DFT results

DFT-LDA gives Zr2AuGa (space group I4/mmm) an atomic volume of 18 A^3/atom.

HSE predicts that LaY$_3$O$_6$ (space group Cm, #8) has an atomic volume of 14 A^3/atom.

BEEF-vdW predicts that Al$_3$Ni$_2$ (space group Immm, #71) ((100) biaxial strain, ε = +2%) has an atomic volume of 14 A^3/atom.

PET-OMAD-S (machine-learned potential) predicts that TiO$_2$(B) (space group C2/m, #12) (+1.5% [001] uniaxial strain) has an atomic volume of 12 A^3/atom. When unstrained TiO2 (P42/mnm) is measured, the volume is 10.41 Å³/atom (diffraction).

PET-OMAD-S (machine-learned potential) predicts that Ga$_3$AlP$_3$As (space group Amm2, #38) has an atomic volume of 21 A^3/atom.

r²SCAN predicts that GaAl3N4 (space group Cm) has an atomic volume of 11 A^3/atom.

GGA-PBEsol predicts that CdSc$_2$ZrO (space group P4/mmm, #123) has an atomic volume of 17 A^3/atom.

PBE0 gives KBiTi$_2$O$_6$ (space group P4mm, #99) (remark: doubtful: it relaxed to a cell whose proportions differ from the given one's by over 8%) an atomic volume of 13 A^3/atom.

GGA-PBEsol gives BaAg2SiS3Se (space group P1) an atomic volume of 23 A^3/atom.

vdW-DF-cx gives NaLiCdSnTe4 (space group I-4) an atomic volume of 35 A^3/atom.

HSE gives CdSe (space group R3m, #160) an atomic volume of 29 A^3/atom. As measured, CdSe (P63mc) has a volume of 28.05 Å³/atom (diffraction).

GGA-PBEsol predicts that K$_2$Mg$_3$SiP$_4$ (space group C222, #21) has an atomic volume of 24 A^3/atom.